In experiments on NbZrP (Pnma), the volume is 17.08 Å³/atom (diffraction). Calculations on NbZrP (Pnma) with PET-MAD-S 1.6 (machine-learned potential) yield a volume of 17.2 Å³/atom.
Calculations on ordered Sn₀.₇₅Si₀.₂₅C (P-43m) ((001) plane strained biaxially by +1.6%) with LDA yield a volume of 14.3 Å³/atom.
With MACE-MPA-0 (machine-learned potential), we obtain for Sn₂FeNaO₆ (C2/c) ((001) plane strained biaxially by -0.8%) (remark: not the ground state) a volume of 14.3 Å³/atom.
In experiments on ScSb (Fm-3m), the volume is 25.14 Å³/atom (diffraction). Calculations on rocksalt scandium antimonide with PBE yield a volume of 25.6 Å³/atom.
With GFN1-xTB (tight binding), we obtain for MoSeS (C2/m) (+1% biaxial strain in the (100) plane) (remark: doubtful: it relaxed to a cell whose proportions differ from the given one's by over 8%) a volume of 19.4 Å³/atom.
Calculations on VTaN₂ (P-6m2) with PET-MAD-S 1.6 (machine-learned potential) yield a volume of 9.8 Å³/atom.
With PBE+D3(BJ), we obtain for ordered MgS₀.₆₂₅Se₀.₃₇₅ (P3m1) a volume of 23.5 Å³/atom.
In experiments on WN (P-6m2), the volume is 10.23 Å³/atom (diffraction). With PBEsol, we obtain for delta-tungsten mononitride (P-6m2) a volume of 10.1 Å³/atom.
In experiments on unstrained Sn4Pt (Ccce), the volume is 23.39 Å³/atom (diffraction). With PBEsol, we obtain for Sn₄Pt (Ccce) ((001) plane strained biaxially by +1%) a volume of 23.7 Å³/atom.
With PET-OMAD-S (machine-learned potential), we obtain for CuCs₂SbF₆ (P4/mmm) a volume of 18.7 Å³/atom.
Calculations on CaHfTa2O8 (P2) (-0.8% uniaxial strain along [001]) with optB88-vdW yield a volume of 12.5 Å³/atom.
With rev-vdW-DF2, we obtain for HfCl₃ (hafnium trichloride) (P6₃/mcm) a volume of 25.5 Å³/atom.